DFT results

According to PET-OMAD-S (machine-learned potential), ReRh [P4/mmm] (uniaxial ε_[110] = +2%, ε$_⊥$ = 0) has an energy relative to the unstrained structure of 8.746 meV atom⁻¹ and a uniaxial stress σ (positive in tension) of 9.780 GPa.

According to GGA-PBEsol, SbNO [P2$_1$/c] has a D$_{calc}$ of 7.071 g cm⁻³, an average nearest-neighbor distance ⟨d$_{NN}$⟩ of 2.028 Å, a cell parameter a of 5.190 Å, a length of lattice vector b of 4.742 Å, a cell length c of 5.793 Å and a β (conventional cell) of 90.48 °.

According to GW (G₀W₀@PBE), alpha-quartz silica has a calculated bandgap of 8.83 eV. In the lab, it shows a band gap of 9.0 eV (quartz, approximate).

According to CHGNet 0.3.0 (machine-learned potential), MgCu2-type CaAl$_2$ (at 2 GPa) has a volume of 20.7 Å³/atom. In the lab, CaAl2 (Fd-3m) at ambient pressure shows a volume of 21.49 Å³/atom (diffraction).

At the GGA-PBEsol level, SnSbF [P$\bar{6}$m2] shows a N(E) within ~0.2 eV of E$_F$ of 0.470 states/eV per atom and an avg. Fermi velocity v$_F$ of 7.046 10⁵ m/s.

According to LDA, TiO2 [P42/nmc] has a volume of 9.3 Å³/atom. When TiO2 (P42/mnm) is measured, the volume is 10.39 Å³/atom (300 K, diffraction).

According to GGA-PBEsol, Rb$_2$PbClF$_6$ [Fm$\bar{3}$m] has a formation energy per atom of -1.93 eV atom⁻¹.

At the PBE0@PBE level, GaAl$_2$P$_3$ [C222] (biaxially strained by -3% in the (010) plane) shows a calculated E$_g$ (direct) of 2.635 eV.

According to GGA-PBE, FeCo$_2$NiB$_2$ [Cm] (biaxially strained by +2% in the (001) plane) has a cell parameter a of 7.169 Å, a length of lattice vector b of 4.296 Å, a cell length c of 5.019 Å, a D$_{calc}$ of 7.805 g cm⁻³, an average nearest-neighbor distance ⟨d$_{NN}$⟩ of 2.083 Å and a shortest Ni–X distance (X in the first shell) of 2.165 Å.

According to GGA-PBE, TiTaO$_4$ [Pmn2$_1$] (biaxially strained by +1% in the (100) plane) has a net magnetic moment μ of 0.08 μB per atom.

At the LDA level, In$_2$GaAsSb$_2$ [P3m1] shows a compression modulus of 53 GPa.

At the GGA-PBEsol level, Si5C4Ge [Imm2] (-3% uniaxial strain along [010], other dimensions held) shows a calculated bandgap of 0.00 eV.

At the r²SCAN level, L10 CoPd (in the ferromagnetic phase) shows a volume of 13.1 Å³/atom.

According to r²SCAN, Y2CdP2Br2 [R3m] has a volume of 29.4 Å³/atom.

At the LDA (VWN) level, TiSe2 [P-3m1] (on the lattice of SnSe2) shows an avg. Fermi velocity v$_F$ of 2.014 10⁵ m/s.

At the PBE+U level, Gd$_3$CuGeS$_7$ [P6$_3$] shows a net magnetic moment μ of 1.75 μB per atom.

At the WC level, Nb$_5$C$_2$N$_3$ [R$\bar{3}$m] (remark: doubtful: it includes the strain energy of another functional's geometry) shows a formation energy per atom of -0.98 eV atom⁻¹.

At the LDA level, beta-In2Se3 [R-3m] shows a volume of 23.9 Å³/atom. Measurements on it find a volume of 27.85 Å³/atom (diffraction).

At the GGA-PBE level, Ti$_4$Mo$_2$CN [P$\bar{3}$m1] shows a volume of 13.4 Å³/atom.

At the r²SCAN level, Li2TiWO6 [Pmm2] (remark: doubtful: it includes the strain energy of another functional's geometry) shows a formation energy per atom of -2.55 eV atom⁻¹.

According to GGA-PBE, Ba$_2$SnPbO$_6$ [Fm$\bar{3}$m] has a volume of 15.5 Å³/atom.

According to LDA, InGaN$_2$ [P$\bar{4}$m2] has a compression modulus of 161 GPa.

At the PET-OMat-S (machine-learned potential) level, Sc$_2$Fe$_3$Ga [P6$_3$/mmc] shows a formation energy per atom of -0.36 eV atom⁻¹.

At the GGA-PBE level, wurtzite aluminum phosphide (biaxially strained by +1% in the (0001) plane) (remark: without LO-TO splitting) shows a top zone-centre optical mode of 422 1/cm.

According to GGA-PBE, W$_3$Ge$_2$Si$_4$ [C2/m] has a calculated bandgap of 0.00 eV.

According to MACE-MPA-0 (machine-learned potential), W3MoSi8 [C2/m] (-1.5% biaxial strain in the (001) plane) has an energy relative to the unstrained structure of 11.66 meV atom⁻¹ and an average in-plane normal stress (+ tensile, − compressive) of -9.404 GPa.

According to CHGNet 0.3.0 (machine-learned potential), HfVO4 [I-4m2] (remark: without LO-TO splitting) has a top zone-centre optical mode of 562 1/cm.

According to GGA-PBEsol, Ca$_2$TaTiO$_6$ [Fm$\bar{3}$m] (lattice parameters set to Sr$_2$TaTiO$_6$ values) has a total DOS at the Fermi energy of 0.215 states/eV per atom.

According to GGA-PBE, SnSi$_3$C$_4$ [P$\bar{4}$3m] has a formation energy per atom of 0.08 eV atom⁻¹.

At the MACE-MPA-0 (machine-learned potential) level, Sn3SiO8 [P2] shows a softest optical mode frequency at q = 0 (negative if unstable) of 135.9 1/cm.

At the LDA level, GeSSe [P2/m] (remark: doubtful) shows a N(E) within ~0.2 eV of E$_F$ of 0.172 states/eV per atom.

At the HSE level, 4H-silicon carbide [P6$_3$mc] shows a calculated E$_g$ (direct) of 4.422 eV. Experimentally, SiC (cubic, F-43m) has a smallest direct gap of 6.0 eV (300 K).